First-principles data

Within DFT-PBE, an atomically thin sheet of Bi4Sb2Se9 is found to have a CBM depth below vacuum of 5.28 eV.

Within DFT-PBEsol, Sn3CuAu2 [P6_3/mcm] is found to have an atomic volume of 21.1 Å3/atom.

ordered Hf0.5Zr0.5O2 [R-3m] (at 6 GPa) was studied in DFT-r2SCAN, where its atomic volume equals 10.6 Å3/atom.

Within LAK, ordered In0.5Ga0.5P0.5As0.5 [P-4m2] (+1.5% biaxial strain in the (001) plane, other dimensions held) is found to have an effective mass of electrons of 0.06 m₀.

Within PBE+D3(BJ), SnSeS [P-3m1] is found to have a density of states within about 0.4 eV of the Fermi energy of 0.392 states/eV per atom.

Within DFT-r2SCAN, V2Ti3S2Se8 [P3m1] is found to have a density of states within about 0.4 eV of the Fermi energy of 0.373 states/eV per atom, a spin polarisation of the electronic states near the Fermi level of 45.77 % and a maximum local spin moment of 1.313 Bohr magnetons.

wurtzite GaN [P63mc] was studied in GFN1-xTB (tight binding), where its Hill shear modulus equals 52.91 GPa, its Hill Young's modulus EH equals 134.4 GPa, its single-crystal elastic constant C11 equals 175.5 GPa, its single-crystal elastic constant C12 equals 64.39 GPa, its single-crystal elastic constant C13 equals 49.34 GPa and its single-crystal elastic constant C33 equals 201.1 GPa. Experiment gives GaN (P63mc) a shear modulus of 123 GPa (isotropic average of measured elastic constants), a Young's modulus of 305 GPa (hexagonal, Voigt average of measured single-crystal stiffnesses), a C11 of 374 GPa (wurtzite), a C12 of 145 GPa (single crystal, 300 K), a C13 of 106 GPa (wurtzite) and a C33 of 398 GPa (single crystal, 300 K).

2H-MoS2 (at 1 GPa) was studied in rev-vdW-DF2, where its bulk elastic modulus equals 67 GPa. Experimentally, MoS2 (P63/mmc) at ambient pressure has a bulk modulus of 53.4 GPa (powder, energy-dispersive synchrotron XRD in a diamond anvil cell).

Within DFT-PBEsol, FeKTe2 [C2/c] is found to have a maximum local spin moment of 2.848 Bohr magnetons.

ordered In0.25Ga0.75N [P3m1] was studied in DFT-PBE, where its atomic volume equals 12.8 Å3/atom.

Within PET-OMat-S (machine-learned potential), ZrTiGe2Si2 [F222] (remark: without LO-TO splitting) is found to have a highest phonon wavenumber at q = 0 (without LO–TO splitting) of 306 cm-1.

ordered In0.5Ga0.5As0.5Sb0.5 [Pmm2] (+1.5% biaxial strain in the (001) plane) was studied in mBJ, where its calculated band gap equals 0.29 eV.

GaY2As3 [Cmcm] (at 6 GPa) was studied in RPBE, where its density of states within about 0.4 eV of the Fermi energy equals 0.193 states/eV per atom.

BeGeP2 [I-42d] (+3% uniaxial strain along [001]) was studied in HSE06@PBE, where its calculated smallest direct gap equals 2.026 eV.

Within GFN1-xTB (tight binding), Cu [Cmcm] is found to have an atomic volume of 14.7 Å3/atom. Experiment gives Cu (Fm-3m) a volume of 11.60 Å³/atom (diffraction).

Within Stillinger-Weber (force field), ordered ZnS0.5Se0.5 [P3m1] (P3m1 order with 12% unlike pairs) is found to have an atomic volume of 21.3 Å3/atom.

Fe2RuScO6 [R3] was studied in MS2, where its maximum local spin moment equals 1.044 Bohr magnetons.

TaCrSe4 [Cmmm] was studied in DFT-PBE (remark: doubtful: it includes the strain energy of another functional's geometry), where its formation energy from the elements equals -0.48 eV per atom.

Pd2Si [P6_3/mmc] (at 20 GPa) was studied in DFT-r2SCAN, where its lattice parameter a equals 4.095 Å, its mass per unit volume equals 10.29 g/cm3, its average distance from each atom to its closest neighbor equals 2.468 Å and its average distance from the Pd site to its first coordination shell equals 2.668 Å. In experiments on Pd2Si (P-62m) at ambient pressure, the density is 9.6 g/cm³.

ordered Ge0.375Si0.625 [Amm2] was studied in GFN1-xTB (tight binding), where its lowest optical-branch frequency at the BZ center (negative for an imaginary mode) equals 65.81 cm-1.

NbTiSr2O6 [P4/mmm] (-1% biaxial strain in the (001) plane) was studied in DFT-PBE, where its lattice parameter a equals 3.967 Å, its c lattice constant equals 8.051 Å, its mass per unit volume equals 5.401 g/cm3, its average distance from each atom to its closest neighbor equals 2.137 Å, its shortest Ti–neighbor distance in the first coordination shell equals 1.983 Å and its maximum first-shell bond length around titanium equals 2.002 Å.

Within GFN1-xTB (tight binding), 4H-SiC [P63mc] (+0.5% biaxial strain in the (10-10) plane) is found to have a calculated smallest direct gap of 3.099 eV. Experimentally, unstrained SiC (cubic, F-43m) has a smallest direct gap of 6.0 eV (300 K).

Within MACE-MPA-0 (machine-learned potential), VO2(R) is found to have a Hill shear modulus of 85.01 GPa, a Hill Young's modulus EH of 224.6 GPa, a single-crystal elastic constant C11 of 270.0 GPa, a single-crystal elastic constant C12 of 165.6 GPa, a single-crystal elastic constant C13 of 169.5 GPa and a single-crystal elastic constant C33 of 347.2 GPa.

PbIn2 [Fm-3m] (on the lattice of Mg2Pb) was studied in DFT-PBEsol, where its average distance from each atom to its closest neighbor equals 2.956 Å and its ⟨d⟩ from the In site to its 4 NNs equals 2.956 Å.